Computed values

[PBEsol+SOC] MnTe in F-43m, +0.75% biaxial strain in the (111) plane: theoretical band gap = 0.00 eV [lab value: MnTe (zincblende, F-43m): band gap = 3.2 eV (film, metastable, MBE-grown)]
[r²SCAN] tetragonal CoSnF₆ in I4/m, spin polarization neglected: theoretical band gap = 0.00 eV
[HSE] cubic SrTiIrGa in F-43m: theoretical band gap = 0.97 eV
[SOGGA11-X] Ga2TeSe in P63mc: theoretical band gap = 2.84 eV [lab value: GaTe0.5Se0.5 (alloy, monoclinic, C2/m): band gap = 1.8 eV (nanostructure, photoluminescence)]
[DFT-LDA] BaIrRhP2 in I-4m2: theoretical band gap = 0.00 eV
[DFT-LDA] triclinic CH₃N₃O₂Se in P-1, at 4 GPa: theoretical band gap = 3.33 eV
[r²SCAN] orthorhombic MoCr₅AlGa in Pmm2, ε_biax = +1.2% in the (001) plane: theoretical band gap = 0.00 eV
[HSE] rhombohedral BaMgSn₂O₆ in R3: theoretical band gap = 3.70 eV
[HSE] triclinic Ag₂AlFeCl₆I₂ in P1, ferromagnetic order: theoretical band gap = 2.42 eV
[HSE03] monoclinic Ru₃CoCu₆Al₂ in Cm: theoretical band gap = 0.00 eV
[HSE] monoclinic Cu₂HgGeSeTe₃ in Cm (remark: doubtful): theoretical band gap = 0.31 eV
[evGW0@r2SCAN] trigonal BaCaAg₂As₂ in P-3m1: theoretical band gap = 0.34 eV